Simulation summary

According to PBE+D3(BJ), β-lithium aluminide has a density of states within about 0.2 eV of the Fermi level of 0.170 states/eV per atom and a mean Fermi velocity of 5.443 10⁵ m/s.

At the r²SCAN level, WRu$_{2}$Al [Fm$\bar{3}$m] shows a density of states within about 0.2 eV of the Fermi level of 1.006 states/eV per atom, a mean Fermi velocity of 2.515 10⁵ m/s, a shear modulus (Hill average) of 55.55 GPa, a Young's modulus (Hill average) of 156.1 GPa, an elastic constant C11 of 293.2 GPa and an elastic constant C12 of 266.2 GPa.

According to r²SCAN, hcp lanthanum [P6$_{3}$/mmc] (-2.25% biaxial strain in the (10-10) plane, other dimensions held) has a density of states within about 0.2 eV of the Fermi level of 1.676 states/eV per atom, a Drude plasma energy (mean over directions) of 5.083 eV, a resistivity times mean free path, ρλ (mean over directions) of 9.400 10⁻¹⁶ Ω m², an energy relative to the unstrained cell of 7.306 meV/atom and a mean in-plane stress, positive in tension of -1.475 GPa.

According to r²SCAN, ditantalum silicide [I4/mcm] (at 12 GPa) has a density of states within about 0.2 eV of the Fermi level of 0.482 states/eV per atom, a Drude plasma energy (mean over directions) of 3.581 eV, a Drude plasma energy (in the basal plane) of 3.269 eV, a Drude plasma energy (along c) of 4.135 eV, a resistivity times mean free path, ρλ (mean over directions) of 17.49 10⁻¹⁶ Ω m² and a resistivity times mean free path, ρλ (in the basal plane) of 18.96 10⁻¹⁶ Ω m².

At the GGA-PBEsol level, TaWN [P4/nmm] shows a density of states within about 0.2 eV of the Fermi level of 0.248 states/eV per atom, a shear modulus (Hill average) of 189.2 GPa, a Young's modulus (Hill average) of 479.8 GPa, an elastic constant C11 of 610.8 GPa, an elastic constant C12 of 233.0 GPa and an elastic constant C13 of 209.9 GPa.

At the r²SCAN level, AgCuAl [F-43m] shows a density of states within about 0.2 eV of the Fermi level of 0.368 states/eV per atom, a mean Fermi velocity of 11.90 10⁵ m/s, a shear modulus (Hill average) of 9.05 GPa, a Young's modulus (Hill average) of 26.32 GPa, an elastic constant C11 of 112.4 GPa and an elastic constant C12 of 88.64 GPa.

According to r²SCAN, hexagonal titanium diboride (+2.4% uniaxial strain along [1-100]) has a density of states within about 0.2 eV of the Fermi level of 0.122 states/eV per atom, a Drude plasma energy (mean over directions) of 3.521 eV, a resistivity times mean free path, ρλ (mean over directions) of 24.37 10⁻¹⁶ Ω m², an energy relative to the unstrained cell of 9.579 meV/atom and a uniaxial stress, positive in tension of 14.80 GPa.

According to rev-vdW-DF2, iridium (at 10 GPa) has a density of states within about 0.2 eV of the Fermi level of 0.905 states/eV per atom, a mean Fermi velocity of 7.960 10⁵ m/s, a Drude plasma energy (mean over directions) of 10.74 eV and a resistivity times mean free path, ρλ (mean over directions) of 3.659 10⁻¹⁶ Ω m². In experiments on Ir (Fm-3m), the product of resistivity and mean free path is 3.8 10⁻¹⁶ Ω m² (film, 295 K, by Fuchs' model, Fuchs-Sondheimer fit of resistivity against thickness).

According to GGA-PBE, CaCuO2 [P4/mmm] (+2% biaxial strain in the (100) plane) has a density of states within about 0.2 eV of the Fermi level of 0.177 states/eV per atom, a mean Fermi velocity of 6.675 10⁵ m/s, an energy relative to the unstrained cell of 6.178 meV/atom and a mean in-plane stress, positive in tension of 3.855 GPa.

According to PBE+SOC, alpha-hafnium (+1.5% shear strain between [0001] and [11-20]) has a density of states within about 0.2 eV of the Fermi level of 0.803 states/eV per atom and a mean Fermi velocity of 3.744 10⁵ m/s.

According to GGA-PBEsol, PtRh [I4$_{1}$/amd] has a density of states within about 0.2 eV of the Fermi level of 1.675 states/eV per atom, a mean Fermi velocity of 3.813 10⁵ m/s, a Drude plasma energy (mean over directions) of 8.064 eV, a Drude plasma energy (in the basal plane) of 8.433 eV, a Drude plasma energy (along c) of 7.272 eV and a resistivity times mean free path, ρλ (mean over directions) of 3.838 10⁻¹⁶ Ω m².

According to GGA-PBEsol, palladium (at 4 GPa) has a density of states within about 0.2 eV of the Fermi level of 2.075 states/eV per atom, a mean Fermi velocity of 3.024 10⁵ m/s, a shear modulus (Hill average) of 57.87 GPa, a Young's modulus (Hill average) of 159.9 GPa, an elastic constant C11 of 269.9 GPa and an elastic constant C12 of 202.8 GPa. In experiments on Pd (Fm-3m) at ambient pressure, the shear modulus is 43 GPa (polycrystal, coarse-grained, fully dense), the Young's modulus is 117 GPa (cold worked) and the C12 is 177.1 GPa (single crystal, 293 K, ultrasonic). In experiments on Pd (cubic, Fm-3m) at ambient pressure, the C11 is 227.1 GPa (single crystal).

According to DFT-LDA, yttrium hexaboride [Pm$\bar{3}$m] has a density of states within about 0.2 eV of the Fermi level of 0.116 states/eV per atom.

According to GGA-PBEsol, Pt$_{2}$Ga$_{3}$ [P$\bar{3}$m1] has a density of states within about 0.2 eV of the Fermi level of 0.227 states/eV per atom, a shear modulus (Hill average) of 44.85 GPa, a Young's modulus (Hill average) of 122.6 GPa, an elastic constant C11 of 199.8 GPa, an elastic constant C12 of 118.2 GPa and an elastic constant C13 of 128.3 GPa.

At the PW91 level, AuCu3-type YIn$_{3}$ (at 8 GPa) shows a density of states within about 0.2 eV of the Fermi level of 0.435 states/eV per atom.

According to DFT-LDA, WMoIrPt [Pmm2] (on the lattice of WMoIrCu) has a density of states within about 0.2 eV of the Fermi level of 0.479 states/eV per atom and a mean Fermi velocity of 5.597 10⁵ m/s.

According to GGA-PBE, BaCu$_{2}$As$_{2}$ [I4/mmm] has a density of states within about 0.2 eV of the Fermi level of 0.463 states/eV per atom.

At the AM05 level, hafnium dichloride [Fm$\bar{3}$m] shows a density of states within about 0.2 eV of the Fermi level of 1.273 states/eV per atom and a mean Fermi velocity of 2.067 10⁵ m/s.

At the optB88-vdW level, YRu$_{2}$Si$_{2}$ [I4/mmm] shows a density of states within about 0.2 eV of the Fermi level of 0.501 states/eV per atom.

At the r²SCAN level, elemental silver (-0.75% biaxial strain in the (001) plane) (remark: doubtful) shows a density of states within about 0.2 eV of the Fermi level of 0.258 states/eV per atom.

At the r²SCAN level, VWCO [R3m] shows a density of states within about 0.2 eV of the Fermi level of 0.469 states/eV per atom, a mean Fermi velocity of 4.437 10⁵ m/s, a Drude plasma energy (mean over directions) of 5.113 eV, a Drude plasma energy (in the basal plane) of 6.163 eV, a Drude plasma energy (along c) of 1.571 eV and a resistivity times mean free path, ρλ (mean over directions) of 9.443 10⁻¹⁶ Ω m².

At the GGA-PBE level, body-centered cubic rubidium (at 1.5 GPa) shows a density of states within about 0.2 eV of the Fermi level of 0.824 states/eV per atom, a mean Fermi velocity of 7.025 10⁵ m/s, a Drude plasma energy (mean over directions) of 4.286 eV and a resistivity times mean free path, ρλ (mean over directions) of 19.61 10⁻¹⁶ Ω m². As measured, Rb (Im-3m) at ambient pressure has a plasma energy of 3.65 eV (from optical plasma edge, core polarisation neglected).

At the GGA-PBE level, TaZrC$_{2}$ [P$\bar{4}$m2] shows a density of states within about 0.2 eV of the Fermi level of 0.357 states/eV per atom and a mean Fermi velocity of 5.571 10⁵ m/s.

At the revPBE level, VWC [Pmn2$_{1}$] shows a density of states within about 0.2 eV of the Fermi level of 0.509 states/eV per atom.